| Crystal | Symmetry | Case | measured | Method | Calculated lowest direct bandgap [eV] |
|---|---|---|---|---|---|
| O₂Te | Fdd2 | at a pressure of 15 GPa | O2Te (alpha-O2Te (paratellurite), P41212) at ambient pressure: smallest direct gap = 3.79 eV (powder, diffuse reflectance spectroscopy) | HSE06 | 5.203 |
| AgCr₂O₈Sc | I-4m2 | at a pressure of 7.5 GPa | - | M06 | 2.467 |